formula & symmetry & system & theory & remark & result & expt. \\
\hline
K$_{4}$Mo$_{14}$N$_{21}$ & P-6 & - & r2SCAN & - & surface energy of the lowest termination of the easiest face 0.49 J/m² & - \\
TlBa$_{6}$Lu$_{2}$Ta$_{3}$O$_{18}$ & P-3 & - & HSE06 & - & theoretical band gap with spin-orbit coupling 4.80 eV & - \\
Sr$_{3}$RhZn$_{2}$ & Pnma & - & r2SCAN+rVV10 & - & formation energy -0.3 eV per atom & - \\
Ra$_{4}$TiO$_{6}$ & C2/m & - & r2SCAN & - & magnetic moment 0.0 μB per atom & - \\
WCoSi (0 1 1) surface & Ama2 & no spin & r2SCAN & - & surface energy 2.9 J/m² & - \\
YCu$_{2}$ScSe$_{4}$ & P3m1 & - & HSE06 & - & theoretical least direct gap 2.31 eV; theoretical band gap with spin-orbit coupling 1.74 eV; density 5.36 g/cm³; energy above competing phases 18 meV/atom & - \\
GaAsO4 & P2/c & - & r2SCAN & - & volume 14 Å³ per atom & GaAsO4 (P3121): volume 13.63 Å³/atom (293 K, diffraction) \\
Al$_{2}$SbP & P-4m2 & - & r2SCAN+rVV10 & - & magnetic moment 0.0 μB per atom & - \\
perovskite YGaO$_{3}$ & - & - & evGW0 from r2SCAN & - & least direct gap by evGW0 6.67 eV & - \\
Sr$_{3}$SbBr$_{3}$ (2 1 0) surface & Pm-3m & - & r2SCAN & - & surface energy 0.4 J/m² & - \\
monoclinic scandium oxyfluoride & P2$_{1}$/c & - & HSE06 & - & theoretical band gap 6.4 eV & - \\
Ca$_{3}$Cd$_{2}$As$_{2}$Se$_{2}$ & R-3m & - & r2SCAN & - & electronic permittivity by r2SCAN 7.62 & - \\
Ba$_{2}$AgO$_{3}$ & C2/m & - & r2SCAN+rVV10 & - & density 6.64 g/cm³; cohesive energy 4.76 eV/atom; states at Fermi level 0.162 per eV per atom & - \\
Y7Cu16MoO32 & C2 & - & r2SCAN+U & the magnetic order is undecided & largest atomic moment 0.64 μB; magnetisation 0.02 T; lead of parallel spins over the best other order -6 meV per magnetic atom & - \\
NaCaAsO$_{4}$ (0 1 0) surface & Cmcm & - & HSE06, with the vacuum from r2SCAN+rVV10 & - & electron affinity by HSE06 at the most stable face 2.75 eV & - \\
Sc$_{2}$Hf$_{3}$Ir$_{3}$Cu$_{2}$Sn$_{2}$Sb$_{3}$ (0001) surface & P3m1 & another cut & r2SCAN & - & surface energy 1.5 J/m² & - \\
PtAg$_{2}$ & Immm & - & r2SCAN & - & magnetic moment 0.0 μB per atom & - \\
Hf$_{3}$TiO$_{2}$N$_{4}$ & Ibca & - & r2SCAN & - & volume 12 Å³ per atom & - \\
Li2HfO3 & C2/c & - & HSE06 & - & volume 10 Å³ per atom & - \\
Ca3B2N4 & Pm-3m & no spin & r2SCAN & - & density 2.59 g/cm³; cohesive energy 5.53 eV/atom & Ca3B2N4 (β, cubic, Im-3m): density 2.511 g/cm³ (calculated from X-ray cell) \\
Ti$_{4}$Nb$_{2}$WSb & I4/mmm & - & r2SCAN & - & bulk modulus 143 GPa & - \\
thorium ditelluride & P-3m1 & - & r2SCAN & - & electronic permittivity by r2SCAN 7.59 & - \\
Sn$_{5}$As$_{6}$ & P-3m1 & - & r2SCAN & - & shear modulus 17 GPa; Young's modulus 44 GPa & - \\
Ru$_{14}$B$_{9}$ (0001) surface & P6$_{3}$/mmc & - & r2SCAN & - & work function 4.2 eV & - \\
ScZrRuCu & P4/nmm & compare: mixture & RPBE against the same mixture relaxed again & - & energy in RPBE above the mixture of its competing phases 49 meV per atom & - \\
Sr$_{3}$Cl$_{2}$F$_{4}$ & I4/mmm & - & r2SCAN+rVV10 & - & magnetic moment 0.0 μB per atom & - \\
silicon diarsenide & Pnma & - & HSE06 & - & theoretical least direct gap 1.87 eV; theoretical band gap with spin-orbit coupling 1.85 eV & - \\
Sc$_{2}$CoRu$_{2}$Si & Cmcm & - & PBEsol & - & formation energy -0.6 eV per atom & - \\
Sr$_{6}$CaZr(BO$_{3}$)$_{6}$ & R-3 & - & r2SCAN+rVV10 & - & shear modulus 43 GPa; Young's modulus 110 GPa & - \\
Th$_{6}$Zr$_{21}$C$_{26}$ & Fm-3m & - & PBEsol & - & shear modulus 135 GPa; Young's modulus 328 GPa & - \\
Ca2Hf7O16 & P-31c & - & r2SCAN & - & shear modulus 99 GPa; Young's modulus 254 GPa & - \\
Cs3VTe4 & Pnma & - & r2SCAN+rVV10 & - & magnetic moment 0.0 μB per atom & - \\